We ran LDA on CuAl (P-6m2) (remark: without LO-TO splitting) and found that its top optical phonon is 320 cm-1.
We ran MACE-MPA-0+D3(BJ) (machine-learned potential) on zincblende mercury telluride (remark: without LO-TO splitting) and found that its top optical phonon is 106 cm-1. Experimentally, HgTe (zinc blende, F-43m) has a highest zone-centre phonon of 116 cm⁻¹ (film, 1.5 K, resonant Raman scattering).
When the barium gold selenide BaAu2Se2 (I4/mmm, no. 139) is calculated with WC, the shear modulus (Hill average) is 18.49 GPa, the Young's modulus (Hill average) is 50.85 GPa, the elastic constant C11 is 99.22 GPa, the elastic constant C12 is 45.30 GPa, the elastic constant C13 is 56.26 GPa and the elastic constant C33 is 95.72 GPa.
When MgSiNSb (P3m1, no. 156) (under uniaxial strain of +2% in the [0001] direction) is calculated with revPBE, the energy relative to the unstrained cell is 2.248 meV/atom and the uniaxial stress, positive in tension is 1.661 GPa.